Simulation summary

At the r2SCAN level, Nb2CeC3 [C2/m] shows a heat of formation of -0.47 eV atom⁻¹.
At the r2SCAN level, a vanadium monosulfide(21-30) slab [P63/mmc] shows a surface energy per unit area of 1.43 J/m².
At the r2SCAN level, a Hf4AuTe8(0001) slab [P-3m1] shows a surface energy per unit area of 0.11 J/m².
According to r2SCAN, the neutral vanadium vacancy (Vac_V) in V2Cr2Tl3KCl10F2 [P1] (V-rich) has a defect formation energy of 0.87 eV.
At the r2SCAN level, Al12Mg [R-3] shows a calculated band gap of 0.00 eV.
When Al2HgS4 (I-4) is measured, the volume is 22.07 Å³/atom (diffraction). At the r2SCAN+rVV10 level, Al2HgS4 [P-42c] shows a V/N of 22.4 Å³/atom.
At the HSE06 level, TaLaBa2O6 [P21/c] shows a heat of formation of -3.19 eV atom⁻¹.
According to r2SCAN+rVV10, (CO2)(TeF6) [R-3] has a heat of formation of -1.98 eV atom⁻¹.
At the r2SCAN level, Al3Pt4Ir4Sc7CsTe2 [Pmmm] shows a heat of formation of -1.19 eV atom⁻¹.
According to r2SCAN, Pd2AgAs6 [Pca21] has a density of 7.47 g/cm^3, a signed distance to the hull of all other phases (positive above) of 83 meV atom⁻¹, an energy of cohesion of 3.29 eV atom⁻¹ and a total DOS at the Fermi energy of 0.24 per eV per atom.
At the r2SCAN level, a Zn7CuLi24P4(02-21) slab [P3m1] shows a surface energy per unit area of 0.65 J/m².
At the r2SCAN+rVV10 level, a scandium phosphide(110) slab [F-43m] shows a surface energy per unit area of 1.06 J/m².
At the r2SCAN level, WZr2Hf2C5 [P63/mmc] shows a density of 10.70 g/cm^3, a signed distance to the hull of all other phases (positive above) of 30 meV atom⁻¹, an energy of cohesion of 7.85 eV atom⁻¹ and a total DOS at the Fermi energy of 0.09 per eV per atom.
According to r2SCAN, antiperovskite tetracobalt nitride has a density of 8.16 g/cm^3, a signed distance to the hull of all other phases (positive above) of 94 meV atom⁻¹, an energy of cohesion of 4.65 eV atom⁻¹ and a total DOS at the Fermi energy of 0.98 per eV per atom.
According to r2SCANh, In14HgGe6S28 [P-1] has a V/N of 23.4 Å³/atom.
According to r2SCAN, a Ta2LaO6(02-21) slab [R32] has a surface energy per unit area of 1.20 J/m².
According to r2SCAN, Nb2Ba3O7 [I4/mmm] has a density of 6.50 g/cm^3, an energy of cohesion of 6.31 eV atom⁻¹ and a total DOS at the Fermi energy of 0.23 per eV per atom.
According to PBEsol, CuPt2Cs3 [R-3c] has a net spin moment of 0.00 μB/atom.
According to r2SCAN, GaSc2Cu3O6 [P63/mcm] has a heat of formation of -2.20 eV atom⁻¹.
At the HSE06 level, CeInB2O6 [R-3] shows a calculated band gap of 3.89 eV.
According to r2SCAN, In3Ti8O4Te8 [P4/mmm] has a rigidity modulus of 20 GPa and an elastic modulus of 51 GPa.
According to r2SCAN, a SrKSiTe3(110) slab [C2/m] has a surface energy per unit area of 0.30 J/m².
According to r2SCAN, Pd4Ce3H12 [Im-3m] has a V/N of 11.1 Å³/atom.
When IrYSi (Pnma) is measured, the band gap is 0 eV (a metal, no gap). According to LDA, IrYSi [Pnma] (compare: mixture) has a calculated LDA band gap of 0.00 eV.
At the r2SCAN level, Sc2Ta3C5 [C2/m] shows a heat of formation of -0.84 eV atom⁻¹.
According to r2SCAN, a Mg5Pb5Ag8Li2S20(301) slab [I-4] (remark: perhaps lowered by a distortion) has a surface energy per unit area of 0.46 J/m².
At the r2SCAN+U level, WFe7Sr8O24 [Pm-3m] shows a net spin moment of 0.75 μB/atom.
At the r2SCAN+rVV10 level, Mg2BaLi2GeTe2 [R-3m] shows a rigidity modulus of 27 GPa and an elastic modulus of 66 GPa.
According to r2SCAN, a lanthanum vanadite(21-1) slab [Pnma] (remark: perhaps lowered by a distortion) has a surface energy per unit area of 1.32 J/m².
At the r2SCAN level, a ZrCa2O4(100) slab [Pbca] shows a surface energy per unit area of 1.11 J/m².
According to a fit to the RPA's screening (on r2SCAN's bands), As2S9 [R32] has a range-separation parameter of 1.06 Å⁻¹.
At the r2SCAN level, a Rh5Si4(010) slab [P21/m] shows a surface energy per unit area of 1.78 J/m².